With DFT-r2SCAN, we obtain for Bi1 S2 Sc1 (space group No. 15) (uniaxial [010] strain of -2.4%) a V/N of 24.5 Å3/atom.

With DFT-PBEsol, we obtain for Al4 Co1 Pt3 (space group No. 146) (P = 3 GPa) a V/N of 13.6 Å3/atom.

Calculations on Hf1 Pd1 Pt1 Zn1 (space group No. 119) with PET-OMat-S (machine-learned potential) yield a V/N of 16.2 Å3/atom.

With MACE-MPA-0+D3(BJ) (machine-learned potential), we obtain for 27R-carborundum a V/N of 10.4 Å3/atom. Measurements on it find a volume of 10.34 Å³/atom (27-layer polytype, diffraction).

With PET-OMat-S (machine-learned potential), we obtain for zinc-blende Sn$_{0.5}$Ge$_{0.5}$ (biaxial ε$_∥$ = +1.5%, (001) plane) a V/N of 30.4 Å3/atom.

Calculations on Au1 Er1 Y2 Zn2 (space group No. 164) with DFT-r2SCAN yield a V/N of 22.5 Å3/atom.

Calculations on RbScC2O6 (space group R-3) with optB86b-vdW yield a V/N of 13.3 Å3/atom.

Calculations on L12 PtPd$_3$ with DFT-r2SCAN yield a V/N of 15.0 Å3/atom.